Computed values

SCAN gives Hᵢ (q = 0) in SrPbTeO₆ (P312, No. 149) (calculated in a cell of 27 atoms) (remark: doubtful: a missing or small moment may come from starting with too little spin, or none) a theoretical max. energy gap near EF of 1.691 eV and a theoretical energy separation between the highest filled and lowest empty states of 0.000 eV.
HSE06 predicts that lead cadmium sulfide (Pb₄Cd₃S₇) (Cm, No. 8) has a theoretical max. energy gap near EF of 1.254 eV and a theoretical energy separation between the highest filled and lowest empty states of 1.254 eV.
PBEsol gives C_{Se} in 2H-zinc(II) selenide (1 of 18 replaced) a theoretical max. energy gap near EF of 1.261 eV and a theoretical energy separation between the highest filled and lowest empty states of 0.000 eV. Experimentally, undoped ZnSe (wurtzite, P63mc) has a band gap of 2.8 eV (300 K, direct).
HSE06 predicts that Ba₂FeGe₂O₇ (P4̄2₁m, No. 113) (remark: doubtful) has a theoretical max. energy gap near EF of 2.195 eV.
DSH gives Hg_{Li} in ilmenite LN (1 of 8 replaced) a theoretical max. energy gap near EF of 4.263 eV, a theoretical energy separation between the highest filled and lowest empty states of 1.544 eV, a total spin magnetic moment of the cell of 1 μ_B and a largest local spin magnetic moment μ_spin of 0.409 μ_B. When undoped LiNbO3 (trigonal, R3c) is measured, the band gap is 4.2 eV (single crystal).
DSH predicts that Fe_{As} in cadmium diarsenide (I4₁22, No. 98) (1 of 16 replaced) has a theoretical max. energy gap near EF of 0.671 eV, a theoretical energy separation between the highest filled and lowest empty states of 0.671 eV, a total spin magnetic moment of the cell of 3 μ_B and a largest local spin magnetic moment μ_spin of 3.446 μ_B. As measured, undoped CdAs2 (I4122) has a band gap of 1.0 eV (approximate value, crystalline).
mBEEF predicts that Zr_{Sn} in ordered Sn₀.₂₅Ge₀.₇₅O₂ (P2/m, No. 10) (1 of 4 replaced) has a theoretical max. energy gap near EF of 2.147 eV and a theoretical energy separation between the highest filled and lowest empty states of 2.147 eV.
r2SCAN50 gives Pb_{Cd} in stannite Cu₂CdGeTe₄ (1 of 5 replaced) a theoretical max. energy gap near EF of 3.167 eV and a theoretical energy separation between the highest filled and lowest empty states of 3.167 eV.
DD-RSH-CAM predicts that Mo_{Ga} in indium gallium sulfide (InGaS₃) (P6₁, No. 169) (1 of 6 replaced) (remark: doubtful) has a theoretical max. energy gap near EF of 1.657 eV. Experiment gives undoped InGaS3 (P61) a band gap of 2.73 eV (imaging spectroscopic ellipsometry).
HSE06 gives V_{Si} (q = 0) in MgY₂SiO₆ (R3̄, No. 148) (calculated in a cell of 40 atoms) a theoretical max. energy gap near EF of 4.777 eV, a theoretical energy separation between the highest filled and lowest empty states of 0.000 eV, a total spin magnetic moment of the cell of 4 μ_B and a largest local spin magnetic moment μ_spin of 0.575 μ_B.
r2SCAN+rVV10 predicts that K2Ag2TiSe4 (C222) has a theoretical max. energy gap near EF of 1.565 eV and a theoretical energy separation between the highest filled and lowest empty states of 1.565 eV.
HSE06 predicts that Zn substituting for Cu in SrCu2O2 (I41/amd) (1 in 12) has a theoretical max. energy gap near EF of 2.271 eV and a theoretical energy separation between the highest filled and lowest empty states of 0.000 eV. Measurements on undoped SrCu2O2 (I41/amd) find a band gap of 3.3 eV.
HISS predicts that W4MoS7Se3 (Cm) has a theoretical max. energy gap near EF of 1.677 eV and a theoretical energy separation between the highest filled and lowest empty states of 1.677 eV.
ωB97X predicts that Zr_{I} in potassium difluorodioxoiodate (Pca2₁, No. 29) (1 of 4 replaced) (remark: doubtful: a hybrid seldom loses a moment, so this one has probably kept a false state from its start) has a theoretical max. energy gap near EF of 5.160 eV, a theoretical energy separation between the highest filled and lowest empty states of 0.000 eV, a total spin magnetic moment of the cell of 0.000 μ_B and a largest local spin magnetic moment μ_spin of 0.000 μ_B.
RS-DDH+SOC predicts that Mg_{Cd} (q = 0) (site 3 of 5) in MgCd₅S₂Te₄ (P1, No. 1) (calculated in a cell of 24 atoms) has a theoretical max. energy gap near EF of 1.171 eV and a theoretical energy separation between the highest filled and lowest empty states of 1.171 eV.
HSEsol predicts that Pt_{Br} (q = 0) in Cs₂PtCl₂Br₂ (Pmm2, No. 25) (calculated in a cell of 28 atoms) has a theoretical max. energy gap near EF of 1.708 eV, a theoretical energy separation between the highest filled and lowest empty states of 1.708 eV, a total spin magnetic moment of the cell of 1 μ_B and a largest local spin magnetic moment μ_spin of 0.692 μ_B.
HSE06 predicts that Pd_{Zn} in zincblende zinc telluride (1 of 16 replaced) has a theoretical max. energy gap near EF of 1.615 eV and a theoretical energy separation between the highest filled and lowest empty states of 0.000 eV. Experiment gives undoped ZnTe (F-43m) a band gap of 2.26 eV (bulk).
mBEEF predicts that V_{Sn} (q = 0) in primitive-mixed CuAu copper zinc tin sulfide (calculated in a cell of 32 atoms) has a theoretical max. energy gap near EF of 0.529 eV and a theoretical energy separation between the highest filled and lowest empty states of 0.000 eV.
HSE06+D3(BJ) gives calcium diiodide (R3̄m, No. 166) a theoretical max. energy gap near EF of 4.585 eV and a theoretical energy separation between the highest filled and lowest empty states of 4.585 eV. Measurements on CaI2 (P-3m1) find a band gap of 6.0 eV.
PBEsol gives Si_{As} in BaZrAs₂O₈ (P3̄, No. 147) (1 of 6 replaced) a theoretical max. energy gap near EF of 4.023 eV and a theoretical energy separation between the highest filled and lowest empty states of 0.000 eV.
HISS gives K₃ReC₄N₄O₂ (P1̄, No. 2) a theoretical max. energy gap near EF of 4.871 eV and a theoretical energy separation between the highest filled and lowest empty states of 4.871 eV.
RS-DDH predicts that CuGaSiO₄ (I2₁2₁2₁, No. 24) has a theoretical max. energy gap near EF of 3.023 eV and a theoretical energy separation between the highest filled and lowest empty states of 3.023 eV.
HISS predicts that P_{O} in strontium calcium iridium oxide (Sr₃CaIrO₆) (R3̄c, No. 167) (1 of 24 replaced) has a theoretical max. energy gap near EF of 2.020 eV, a theoretical energy separation between the highest filled and lowest empty states of 1.772 eV, a total spin magnetic moment of the cell of 3 μ_B and a largest local spin magnetic moment μ_spin of 0.625 μ_B.
HSE06 gives V_{As} (q = 0) in Ca₅As₄P₄ (C2/m, No. 12) (calculated in a cell of 26 atoms) a theoretical max. energy gap near EF of 1.179 eV and a theoretical energy separation between the highest filled and lowest empty states of 0.000 eV.